Relaxed structures from a DFT study of Si on F's site in YOF (R-3m)

They can include metastable forms and reference structures, such as a clean host or a free molecule. Learned potentials proposed many of the starting structures, and made any amorphous part.

A periodic cell (F21O22SiY22, charge -2, net moment 1 μB), relaxed in HSE06 with forces of up to 0.14 eV/Å left:
66
Lattice="7.5924 -6.5752 0 -7.5924 -2.1917 6.2998 -1.8981 -7.6711 -6.2998" pbc="T T T"
F 0.046 -8.865 -5.636
Y 3.792 -13.133 -4.584
Y -1.907 -9.937 -4.583
Y 1.895 -9.88 -4.532
O -1.819 -7.655 -4.301
O 3.8 -10.877 -4.063
O 0.09 -11 -3.972
O 1.768 -7.742 -3.876
F -3.758 -8.765 -2.865
O -1.732 -10.009 -2.379
O 5.705 -9.828 -2.354
O -3.704 -6.37 -2.419
O -0.024 -6.507 -2.327
O 0.055 -13.188 -2.224
O 1.953 -9.886 -2.232
O -5.758 -9.888 -2.132
Y -1.812 -7.783 -2.118
O 3.749 -6.602 -2.076
Y -3.736 -10.893 -1.75
Y 0.085 -11.009 -1.711
Y 3.866 -10.917 -1.693
Y -5.477 -7.64 -1.738
Y -0.029 -4.367 -1.717
Y 1.826 -7.697 -1.619
Y 5.684 -7.687 -1.649
F -1.893 -12.001 -0.655
F 0.045 -8.798 -0.749
F -5.657 -12.096 -0.639
F 1.943 -12.116 -0.625
F -7.679 -8.783 -0.634
F 3.791 -8.796 -0.594
F 1.844 -5.487 -0.649
F -0.066 -2.192 -0.645
F -1.849 -4.805 -0.459
Si -2.519 -7.679 0.288
F -1.902 -14.149 0.694
F 0.002 -10.907 0.723
F -3.876 -10.839 0.689
F -5.688 -7.809 0.687
F 1.857 -7.683 0.744
F 5.642 -7.682 0.71
F 3.797 -4.42 0.714
F -3.92 -4.353 0.827
F 0.139 -4.352 0.796
Y -1.906 -12.016 1.744
Y -7.557 -8.708 1.679
Y -0.145 -8.729 1.783
Y -1.933 -5.494 1.794
Y 1.895 -5.496 1.806
Y -5.686 -5.425 1.826
Y 3.809 -8.748 1.866
Y -3.916 -8.893 2.043
O -7.572 -6.541 2.287
O 3.76 -6.538 2.307
O -1.916 -3.341 2.298
O 1.866 -9.821 2.382
O -0.004 -6.552 2.368
O -1.953 -9.905 2.452
O -3.915 -6.57 2.491
O -0.058 -8.747 4.055
O -5.745 -5.435 4.103
O -1.892 -5.447 4.082
Y 0.007 -6.558 4.598
Y -5.741 -3.252 4.616
Y -3.815 -6.527 4.656
F -1.883 -7.643 5.644

A periodic cell (F21O22SiY22, charge -3), relaxed in HSE06 with forces of up to 0.15 eV/Å left:
66
Lattice="7.5924 -6.5752 0 -7.5924 -2.1917 6.2998 -1.8981 -7.6711 -6.2998" pbc="T T T"
F 0.046 -8.897 -5.632
Y 3.813 -13.155 -4.565
Y -1.927 -9.956 -4.599
Y 1.918 -9.882 -4.529
O -1.808 -7.671 -4.31
O 3.82 -10.892 -4.075
O 0.122 -11.017 -3.964
O 1.774 -7.738 -3.893
F -3.716 -8.773 -2.886
O -1.721 -10.084 -2.407
O 5.702 -9.829 -2.356
O -3.7 -6.371 -2.419
O 2.001 -9.906 -2.254
O 0.001 -6.502 -2.329
O 0.061 -13.215 -2.22
O -5.741 -9.882 -2.113
Y -1.712 -7.879 -2.096
O 3.765 -6.585 -2.098
Y 0.115 -11.042 -1.728
Y -3.721 -10.902 -1.744
Y 3.884 -10.936 -1.676
Y 1.874 -7.697 -1.651
Y 5.678 -7.671 -1.675
Y -5.407 -7.642 -1.709
Y -0.045 -4.37 -1.691
F 0.126 -8.856 -0.851
F 1.877 -5.511 -0.654
F -5.663 -12.097 -0.63
F 1.926 -12.113 -0.62
F -1.876 -12.017 -0.649
F -7.716 -8.815 -0.621
F 3.784 -8.779 -0.601
F -0.097 -2.144 -0.647
F -1.853 -4.686 -0.376
Si -2.509 -7.641 0.248
F -1.896 -14.154 0.694
F -3.882 -10.852 0.686
F -0.001 -10.889 0.724
F -5.74 -7.803 0.682
F 1.835 -7.686 0.734
F 5.63 -7.696 0.714
F 3.808 -4.43 0.738
F 0.225 -4.311 0.738
F -3.968 -4.334 0.825
Y -1.918 -12.007 1.74
Y -7.566 -8.704 1.686
Y -0.219 -8.686 1.705
Y -2.027 -5.542 1.8
Y 1.9 -5.509 1.817
Y 3.808 -8.752 1.882
Y -5.719 -5.397 1.858
Y -3.914 -8.809 1.997
O 3.768 -6.554 2.314
O -7.588 -6.533 2.295
O -1.931 -3.359 2.299
O -1.974 -9.901 2.437
O 1.871 -9.808 2.4
O -0.022 -6.516 2.357
O -4.001 -6.508 2.589
O -0.08 -8.729 4.025
O -1.904 -5.462 4.113
O -5.806 -5.407 4.155
Y -0.006 -6.562 4.585
Y -5.764 -3.227 4.616
Y -3.839 -6.517 4.701
F -1.884 -7.658 5.664

A periodic cell (F21O22SiY22, charge -5), relaxed in HSE06 with forces of up to 0.16 eV/Å left:
66
Lattice="7.5924 -6.5752 0 -7.5924 -2.1917 6.2998 -1.8981 -7.6711 -6.2998" pbc="T T T"
F 0.049 -8.855 -5.696
Y 3.771 -13.128 -4.554
Y -1.754 -9.924 -4.532
Y 1.859 -9.805 -4.469
O -1.921 -7.624 -4.284
O 3.816 -10.857 -4.128
O 0.17 -11.135 -4.021
O 1.962 -7.646 -3.985
F -3.702 -8.754 -2.701
O 3.631 -12.872 -2.448
O 5.703 -9.822 -2.37
O -1.799 -10.271 -2.342
O 0.016 -6.454 -2.297
O 0.068 -13.238 -2.233
O 2.101 -9.93 -2.23
O -5.786 -9.906 -2.139
Y -1.541 -8.056 -2.136
O 3.79 -6.564 -2.114
Y 0.158 -10.992 -1.798
Y 1.811 -7.743 -1.757
Y -3.777 -10.929 -1.734
Y 5.661 -7.669 -1.675
Y -5.476 -7.645 -1.703
Y -0.049 -4.365 -1.677
Y 3.911 -10.957 -1.634
F 0.203 -8.95 -0.661
F 1.878 -5.503 -0.671
F -5.677 -12.119 -0.607
F -1.891 -12.105 -0.619
F 1.854 -12.094 -0.562
F -7.712 -8.819 -0.625
F 3.799 -8.773 -0.599
F -0.092 -2.122 -0.626
F -1.842 -4.497 -0.294
Si -2.457 -7.494 0.149
F -3.834 -10.799 0.613
F -1.89 -14.191 0.701
F -5.754 -7.782 0.678
F 1.842 -7.675 0.716
F 5.609 -7.668 0.703
F 3.812 -4.484 0.704
F -0.05 -10.937 0.761
F -3.994 -4.335 0.823
F 0.247 -4.309 0.755
Y -1.91 -12.027 1.724
Y -0.239 -8.66 1.665
Y -7.56 -8.837 1.752
Y 3.807 -8.771 1.846
Y 1.904 -5.571 1.794
Y -2.003 -5.489 1.823
Y -5.764 -5.423 1.836
Y -3.821 -8.713 1.954
O -7.598 -6.568 2.316
O 3.757 -6.616 2.306
O -1.944 -3.315 2.31
O -1.957 -9.888 2.412
O 1.838 -9.819 2.368
O -0.024 -6.51 2.375
O -4.006 -6.474 2.58
O -0.089 -8.721 4.02
O -1.92 -5.472 4.116
O -5.816 -5.404 4.154
Y 0.005 -6.547 4.604
Y -5.796 -3.225 4.567
Y -3.855 -6.535 4.697
F -1.873 -7.648 5.649

A periodic cell (F21O22SiY22, charge -5, net moment 2 μB), relaxed in HSE06 with forces of up to 0.22 eV/Å left:
66
Lattice="7.5924 -6.5752 0 -7.5924 -2.1917 6.2998 -1.8981 -7.6711 -6.2998" pbc="T T T"
F 0.046 -8.85 -5.639
Y 3.773 -13.159 -4.554
Y -1.858 -9.949 -4.571
Y 1.913 -9.833 -4.486
O -1.863 -7.62 -4.26
O 3.827 -10.861 -4.145
O 0.171 -11.075 -3.985
O 1.936 -7.678 -3.941
F -3.676 -8.724 -2.826
O 3.528 -12.828 -2.488
O -1.767 -10.222 -2.367
O 5.7 -9.841 -2.355
O 0.042 -6.48 -2.3
O 0.059 -13.232 -2.24
O 2.064 -9.928 -2.215
O -5.739 -9.904 -2.133
Y -1.527 -8.042 -2.118
O 3.733 -6.621 -2.072
Y 0.146 -11.042 -1.762
Y -3.746 -10.898 -1.728
Y -5.474 -7.655 -1.703
Y 1.852 -7.737 -1.7
Y 5.678 -7.628 -1.72
Y -0.046 -4.37 -1.669
Y 3.912 -10.968 -1.597
F 0.13 -8.913 -0.696
F 1.892 -5.514 -0.656
F -5.704 -12.123 -0.601
F -1.844 -12.08 -0.627
F -7.683 -8.817 -0.629
F 3.804 -8.787 -0.578
F -0.089 -2.114 -0.636
F 1.825 -12.102 -0.539
F -1.818 -4.522 -0.263
Si -2.645 -7.438 0.031
F -3.85 -10.821 0.612
F -1.881 -14.2 0.676
F -5.766 -7.782 0.699
F 1.816 -7.691 0.711
F 5.648 -7.687 0.702
F 3.822 -4.466 0.718
F 0.304 -4.265 0.716
F -0.038 -10.909 0.767
F -3.999 -4.337 0.824
Y -1.908 -12.048 1.723
Y -7.535 -8.783 1.727
Y -0.293 -8.623 1.717
Y 1.925 -5.532 1.786
Y -5.77 -5.4 1.849
Y 3.812 -8.783 1.85
Y -2.043 -5.566 1.856
Y -3.8 -8.706 1.972
O -7.601 -6.573 2.311
O 3.74 -6.636 2.27
O 0.009 -6.463 2.325
O -1.924 -3.349 2.3
O -1.968 -9.942 2.377
O 1.87 -9.818 2.391
O -4.046 -6.47 2.582
O -0.022 -8.751 4.033
O -5.827 -5.414 4.158
O -1.914 -5.404 4.156
Y -0.037 -6.576 4.56
Y -5.751 -3.247 4.599
Y -3.793 -6.572 4.683
F -1.871 -7.664 5.674

A periodic cell (F21O22SiY22, charge -1), relaxed in DD-RSH-CAM with forces of up to 0.20 eV/Å left:
66
Lattice="7.5924 -6.5752 0 -7.5924 -2.1917 6.2998 -1.8981 -7.6711 -6.2998" pbc="T T T"
F 0.004 -8.711 -5.63
Y 3.799 -13.122 -4.578
Y -1.874 -9.821 -4.579
Y 1.921 -9.801 -4.531
O 3.794 -10.932 -4.06
O 1.921 -14.171 -3.965
O 0.023 -10.872 -4.011
O -1.911 -7.68 -3.99
O 1.748 -7.659 -3.893
O -3.714 -6.507 -2.384
O 0.016 -13.024 -2.269
O 1.916 -9.861 -2.261
O -5.672 -9.81 -2.293
O -1.864 -9.845 -2.316
O 5.77 -9.935 -2.214
O -0.048 -6.59 -2.214
Y 3.834 -10.92 -1.767
Y -3.77 -10.875 -1.676
Y -0.008 -10.875 -1.669
Y -1.929 -7.684 -1.727
Y -5.696 -7.586 -1.745
Y 1.899 -7.642 -1.7
Y 0.034 -4.382 -1.688
F 3.848 -8.689 -0.786
F -3.896 -8.524 -0.773
F -2.148 -12.174 -0.656
F 2.217 -12.089 -0.692
F -7.583 -8.705 -0.715
F 0.015 -2.089 -0.712
F 0.18 -8.717 -0.563
F 1.86 -5.38 -0.623
F -1.899 -5.738 -0.481
F 0.13 -11.83 0.338
F -4.351 -10.723 0.475
F -1.878 -14.301 0.706
F -5.817 -7.654 0.714
F 5.687 -7.626 0.672
F 2.125 -7.521 0.657
F 3.825 -4.357 0.683
F -0.031 -4.264 0.682
F -3.637 -4.223 0.651
Si -1.697 -9.565 1.173
Y -1.811 -12.206 1.731
Y -5.728 -5.464 1.737
Y -7.647 -8.778 1.797
Y -4.098 -8.662 1.765
Y 3.922 -8.719 1.758
Y -1.91 -5.38 1.791
Y 1.973 -5.317 1.765
Y 0.497 -8.421 1.901
O -3.828 -6.481 2.224
O 2.058 -9.871 2.277
O 0.071 -6.339 2.316
O -1.846 -3.213 2.337
O -2.755 -10.298 2.439
O -7.563 -6.664 2.416
O 0.085 -8.675 3.996
O -3.893 -8.622 4.039
O -5.728 -5.449 3.984
O -1.942 -5.427 3.988
Y -1.931 -9.826 4.426
Y -3.811 -6.504 4.537
Y -0.004 -6.489 4.582
Y -5.651 -3.271 4.588
F -1.873 -7.639 5.553
F -3.923 -4.447 5.554

A periodic cell (F21O22SiY22, charge -2, net moment 1 μB), relaxed in DD-RSH-CAM with forces of up to 0.39 eV/Å left:
66
Lattice="7.5924 -6.5752 0 -7.5924 -2.1917 6.2998 -1.8981 -7.6711 -6.2998" pbc="T T T"
F 0.049 -8.868 -5.639
Y 3.789 -13.129 -4.593
Y -1.904 -9.939 -4.594
Y 1.902 -9.879 -4.533
O -1.82 -7.655 -4.297
O 3.804 -10.877 -4.068
O 0.098 -11.001 -3.976
O 1.772 -7.74 -3.878
F -3.76 -8.761 -2.86
O -1.727 -10.005 -2.395
O 5.704 -9.836 -2.353
O -3.716 -6.366 -2.436
O -0.038 -6.516 -2.332
O 0.053 -13.185 -2.229
O 1.957 -9.89 -2.239
O -5.757 -9.885 -2.138
Y -1.828 -7.787 -2.123
O 3.749 -6.605 -2.078
Y -3.733 -10.89 -1.755
Y -5.482 -7.634 -1.751
Y 0.088 -11.008 -1.715
Y 3.866 -10.918 -1.692
Y -0.033 -4.37 -1.716
Y 1.828 -7.7 -1.622
Y 5.681 -7.693 -1.648
F 0.071 -8.812 -0.77
F -1.891 -11.994 -0.657
F 1.837 -5.49 -0.651
F -5.658 -12.104 -0.639
F 1.941 -12.117 -0.628
F -7.69 -8.791 -0.628
F 3.794 -8.802 -0.594
F -0.073 -2.192 -0.643
F -1.848 -4.779 -0.448
Si -2.504 -7.692 0.273
F -1.9 -14.146 0.692
F 0.003 -10.903 0.73
F -3.879 -10.847 0.698
F -5.704 -7.812 0.691
F 1.856 -7.68 0.74
F 5.639 -7.682 0.711
F 3.799 -4.422 0.71
F -3.922 -4.354 0.843
F 0.144 -4.345 0.805
Y -1.904 -12.015 1.746
Y -7.554 -8.703 1.677
Y -0.133 -8.734 1.799
Y -1.931 -5.484 1.805
Y 1.892 -5.495 1.804
Y -5.687 -5.425 1.833
Y 3.81 -8.748 1.864
Y -3.915 -8.895 2.05
O -7.573 -6.541 2.291
O 3.758 -6.541 2.304
O -1.913 -3.333 2.302
O 1.868 -9.82 2.39
O 0.002 -6.552 2.377
O -1.949 -9.91 2.462
O -3.922 -6.565 2.501
O -0.057 -8.749 4.061
O -5.754 -5.431 4.11
O -1.89 -5.442 4.084
Y 0.008 -6.555 4.601
Y -5.737 -3.253 4.621
Y -3.821 -6.525 4.656
F -1.884 -7.643 5.644

A periodic cell (F21O22SiY22, charge -3), relaxed in DD-RSH-CAM with forces of up to 0.20 eV/Å left:
66
Lattice="7.5924 -6.5752 0 -7.5924 -2.1917 6.2998 -1.8981 -7.6711 -6.2998" pbc="T T T"
F 0.048 -8.902 -5.637
Y 3.811 -13.152 -4.574
Y -1.92 -9.955 -4.606
Y 1.925 -9.881 -4.533
O -1.81 -7.672 -4.312
O 3.826 -10.893 -4.084
O 0.133 -11.022 -3.966
O 1.776 -7.738 -3.893
F -3.719 -8.768 -2.876
O -1.717 -10.081 -2.423
O 5.699 -9.837 -2.357
O -3.72 -6.365 -2.436
O 2.011 -9.91 -2.264
O -0.006 -6.505 -2.338
O 0.061 -13.215 -2.223
O -5.741 -9.88 -2.115
Y -1.722 -7.88 -2.112
O 3.767 -6.588 -2.098
Y 0.12 -11.039 -1.733
Y -3.718 -10.897 -1.749
Y 3.884 -10.937 -1.673
Y 1.873 -7.699 -1.653
Y 5.675 -7.678 -1.67
Y -5.413 -7.638 -1.721
Y -0.049 -4.371 -1.69
F 0.142 -8.868 -0.885
F -1.874 -12.011 -0.652
F 1.874 -5.511 -0.659
F -5.666 -12.107 -0.63
F 1.925 -12.112 -0.627
F -7.731 -8.825 -0.614
F 3.786 -8.783 -0.601
F -0.106 -2.143 -0.642
F -1.852 -4.662 -0.364
Si -2.489 -7.656 0.244
F -1.893 -14.152 0.692
F -3.883 -10.863 0.693
F 0.002 -10.884 0.73
F -5.753 -7.807 0.683
F 1.832 -7.684 0.729
F 5.627 -7.695 0.718
F 3.81 -4.435 0.733
F 0.233 -4.302 0.74
F -3.969 -4.333 0.842
Y -1.914 -12.005 1.74
Y -7.565 -8.7 1.686
Y -0.204 -8.695 1.725
Y -2.03 -5.531 1.812
Y 1.896 -5.51 1.816
Y 3.808 -8.754 1.884
Y -5.722 -5.394 1.864
Y -3.915 -8.814 2.007
O 3.766 -6.557 2.312
O -7.589 -6.532 2.297
O -1.926 -3.35 2.304
O -1.97 -9.905 2.449
O 1.874 -9.807 2.41
O -0.02 -6.518 2.368
O -4.009 -6.501 2.6
O -0.084 -8.729 4.031
O -1.903 -5.457 4.115
O -5.815 -5.403 4.161
Y -0.004 -6.559 4.589
Y -5.764 -3.227 4.621
Y -3.845 -6.516 4.703
F -1.885 -7.657 5.665

A periodic cell (F21O22SiY22, charge -5), relaxed in DD-RSH-CAM with forces of up to 0.11 eV/Å left:
66
Lattice="7.5924 -6.5752 0 -7.5924 -2.1917 6.2998 -1.8981 -7.6711 -6.2998" pbc="T T T"
F 0.052 -8.858 -5.705
Y 3.763 -13.123 -4.562
Y -1.733 -9.929 -4.539
Y 1.864 -9.802 -4.47
O -1.926 -7.619 -4.273
O 3.818 -10.853 -4.141
O 0.186 -11.143 -4.025
O 1.972 -7.644 -3.983
F -3.7 -8.746 -2.677
O 3.582 -12.852 -2.467
O -1.797 -10.277 -2.353
O 5.702 -9.826 -2.368
O 0.021 -6.454 -2.306
O 0.062 -13.233 -2.233
O 2.111 -9.929 -2.234
O -5.786 -9.91 -2.145
Y -1.531 -8.068 -2.144
O 3.788 -6.569 -2.115
Y 0.163 -10.983 -1.807
Y 1.801 -7.75 -1.759
Y -3.771 -10.927 -1.739
Y 5.663 -7.67 -1.669
Y -5.486 -7.639 -1.717
Y -0.052 -4.366 -1.675
Y 3.913 -10.958 -1.63
F 0.219 -8.962 -0.655
F 1.876 -5.498 -0.674
F -5.677 -12.129 -0.608
F -1.891 -12.109 -0.614
F 1.84 -12.086 -0.557
F -7.727 -8.827 -0.621
F 3.804 -8.777 -0.6
F -0.095 -2.121 -0.622
F -1.839 -4.484 -0.288
Si -2.455 -7.488 0.139
F -3.835 -10.806 0.608
F -1.888 -14.191 0.7
F -5.773 -7.783 0.677
F 1.84 -7.671 0.716
F 5.601 -7.659 0.699
F 3.814 -4.5 0.693
F -0.054 -10.937 0.78
F -3.993 -4.331 0.832
F 0.253 -4.304 0.759
Y -1.911 -12.028 1.724
Y -0.222 -8.673 1.685
Y -7.555 -8.839 1.75
Y 3.811 -8.77 1.841
Y 1.905 -5.573 1.792
Y -2 -5.472 1.831
Y -5.762 -5.424 1.834
Y -3.818 -8.718 1.958
O -7.597 -6.565 2.32
O 3.75 -6.626 2.303
O -1.946 -3.306 2.313
O -1.957 -9.889 2.421
O 1.84 -9.821 2.371
O -0.02 -6.512 2.381
O -4.009 -6.475 2.586
O -0.087 -8.725 4.023
O -1.918 -5.468 4.11
O -5.823 -5.401 4.154
Y 0.003 -6.548 4.609
Y -5.796 -3.223 4.573
Y -3.856 -6.535 4.7
F -1.872 -7.645 5.646

A periodic cell (F21O22SiY22, charge -5, net moment 2 μB), relaxed in DD-RSH-CAM with forces of up to 0.16 eV/Å left:
66
Lattice="7.5924 -6.5752 0 -7.5924 -2.1917 6.2998 -1.8981 -7.6711 -6.2998" pbc="T T T"
F 0.031 -8.822 -5.635
Y -1.845 -9.936 -4.578
Y 3.702 -13.209 -4.499
Y 1.968 -9.856 -4.48
O 3.876 -10.906 -4.362
O -1.843 -7.582 -4.19
O 0.19 -11.06 -3.994
O 2.006 -7.68 -3.958
F -3.712 -8.553 -2.896
O 2.933 -12.576 -2.638
O -1.767 -10.2 -2.374
O -0.004 -13.227 -2.255
O 5.645 -9.883 -2.347
O 0.118 -6.503 -2.281
O -5.688 -9.979 -2.16
O 2.117 -9.901 -2.215
Y -1.449 -8.064 -2.092
O 3.787 -6.621 -2.12
Y 0.195 -11.048 -1.809
Y -3.717 -10.933 -1.733
Y -5.576 -7.671 -1.727
Y 1.914 -7.741 -1.71
Y 5.673 -7.676 -1.718
Y -0.066 -4.392 -1.65
Y 3.888 -11.062 -1.481
F 0.098 -8.95 -0.681
F -7.554 -8.835 -0.695
F 1.931 -5.55 -0.667
F -0.084 -2.121 -0.656
F -5.71 -12.159 -0.555
F -1.844 -12.052 -0.62
F 3.828 -8.774 -0.551
F 1.708 -12.038 -0.429
Si -2.921 -7.179 -0.198
F -1.79 -4.424 -0.162
F -1.707 -14.226 0.603
F -3.823 -10.724 0.563
F 1.748 -7.723 0.676
F 5.699 -7.717 0.726
F 3.794 -4.547 0.713
F 0.381 -4.235 0.679
F -5.79 -7.741 0.756
F -0.046 -10.896 0.872
F -4.02 -4.309 0.867
Y -1.872 -12.078 1.723
Y -7.505 -8.791 1.746
Y -0.161 -8.682 1.795
Y 1.926 -5.536 1.773
Y -3.747 -8.684 1.906
Y -2.025 -5.576 1.874
Y -5.774 -5.434 1.873
Y -3.756 -2.251 1.857
O 3.654 -6.738 2.222
O 0.009 -6.48 2.313
O -1.877 -3.358 2.33
O -1.947 -9.934 2.363
O 1.847 -9.816 2.422
O -7.599 -6.586 2.368
O -4.019 -6.476 2.603
O -0.016 -8.756 4.062
O -5.818 -5.436 4.179
O -1.908 -5.438 4.173
Y -0.028 -6.577 4.592
Y -5.723 -3.271 4.624
Y -3.803 -6.589 4.707
F -1.864 -7.688 5.712

A periodic cell (F21O22SiY22, atomic moments summing to 0.8 μB), relaxed in r2SCAN:
66
Lattice="7.5924 -6.5752 0 -7.5924 -2.1917 6.2998 -1.8981 -7.6711 -6.2998" pbc="T T T"
F -0.002 -8.748 -5.627
Y 3.783 -13.116 -4.588
Y -1.891 -9.843 -4.59
Y 1.866 -9.865 -4.535
O -0.019 -10.938 -4.004
O 3.806 -10.939 -4.034
O -1.917 -7.643 -4.047
O 1.777 -7.67 -3.947
O -1.892 -9.808 -2.372
O -0.019 -13.109 -2.31
O 1.919 -9.878 -2.296
O -5.684 -9.845 -2.293
O 5.687 -9.835 -2.29
O -3.789 -6.523 -2.343
O -0.036 -6.512 -2.302
Y -5.719 -7.626 -1.775
Y -1.914 -7.606 -1.803
Y -3.758 -10.892 -1.672
Y -0.029 -10.91 -1.693
Y 3.792 -10.938 -1.742
Y 5.699 -7.655 -1.724
Y 1.893 -7.647 -1.724
Y -0.004 -4.354 -1.743
F -3.967 -8.651 -0.8
F 0.174 -8.696 -0.804
F -1.898 -12.172 -0.717
F -5.721 -12.065 -0.706
F 1.94 -12.076 -0.7
F -7.584 -8.732 -0.692
F 3.794 -8.732 -0.691
F 1.888 -5.469 -0.682
F -0.001 -2.171 -0.7
F -1.916 -5.556 -0.617
Si -1.894 -9.386 0.531
F -1.906 -14.253 0.678
F -4.023 -10.969 0.736
F 0.205 -10.981 0.724
F 5.698 -7.655 0.656
F -5.763 -7.633 0.727
F 1.967 -7.633 0.718
F -0.009 -4.359 0.669
F 3.789 -4.363 0.677
F -3.769 -4.349 0.675
Y -1.905 -12.072 1.687
Y -7.646 -8.731 1.731
Y -5.677 -5.453 1.741
Y 1.905 -5.418 1.73
Y 3.864 -8.751 1.752
Y -4.051 -8.664 1.816
Y 0.262 -8.667 1.827
Y -1.891 -5.429 1.758
O 2.02 -9.87 2.337
O -1.893 -9.832 2.282
O -7.617 -6.544 2.287
O -3.773 -6.537 2.281
O 0.002 -6.536 2.279
O 3.799 -6.544 2.283
O -1.873 -3.266 2.304
O 0.034 -8.761 4.031
O -3.8 -8.738 4.023
O -5.694 -5.482 4.006
O -1.9 -5.447 4.016
Y -0.003 -6.552 4.566
Y -3.785 -6.535 4.582
Y -5.641 -3.285 4.601
F -1.899 -7.652 5.597

A periodic cell (F21O22SiY22, charge -2, atomic moments summing to 0.7 μB), relaxed in r2SCAN with forces of up to 0.10 eV/Å left:
66
Lattice="7.5924 -6.5752 0 -7.5924 -2.1917 6.2998 -1.8981 -7.6711 -6.2998" pbc="T T T"
F 0.051 -8.801 -5.637
Y 3.745 -13.14 -4.61
Y -1.911 -9.912 -4.58
Y 1.909 -9.88 -4.579
O -1.856 -7.619 -4.316
O 0.039 -10.998 -4.061
O 3.827 -10.927 -4.084
O 1.802 -7.734 -3.913
F -3.777 -8.769 -2.916
O -1.676 -9.893 -2.404
O 1.967 -9.918 -2.366
O -3.838 -6.39 -2.381
O 5.706 -9.87 -2.26
O 0.015 -6.603 -2.313
O 0.034 -13.16 -2.242
O -5.736 -9.904 -2.129
Y -1.956 -7.571 -2.108
O 3.76 -6.599 -2.066
Y -3.674 -10.852 -1.751
Y -5.599 -7.654 -1.753
Y 0.076 -10.971 -1.722
Y 3.816 -10.914 -1.706
Y 5.703 -7.69 -1.653
Y -0.02 -4.423 -1.701
Y 1.848 -7.729 -1.623
F -5.689 -12.105 -0.656
F -1.892 -11.972 -0.685
F -7.588 -8.733 -0.661
F -1.895 -5.423 -0.739
F 1.913 -12.079 -0.61
F 3.76 -8.826 -0.591
F 1.837 -5.483 -0.639
F -0.037 -2.213 -0.633
F 0.584 -9.128 -0.472
Si -2.194 -8.157 0.31
F -1.872 -14.142 0.647
F -3.886 -10.879 0.683
F -5.648 -7.75 0.702
F 5.63 -7.703 0.696
F -3.797 -4.45 0.738
F -0.028 -4.42 0.705
F 3.801 -4.426 0.698
F -0.017 -11.062 0.82
F 1.951 -7.618 0.802
Y -7.553 -8.749 1.668
Y -1.901 -12.023 1.756
Y 0.018 -8.786 1.795
Y -1.954 -5.615 1.764
Y -5.699 -5.465 1.805
Y 1.864 -5.494 1.77
Y 3.856 -8.761 1.856
Y -3.947 -8.793 2.038
O -7.582 -6.611 2.333
O 3.738 -6.534 2.305
O -1.888 -3.391 2.291
O 1.961 -9.879 2.362
O 0.006 -6.581 2.365
O -1.945 -9.918 2.466
O -3.913 -6.565 2.495
O 0.004 -8.775 4.092
O -5.756 -5.467 4.102
O -1.888 -5.471 4.071
Y 0.009 -6.557 4.601
Y -5.703 -3.298 4.632
Y -3.81 -6.526 4.667
F -1.873 -7.663 5.646
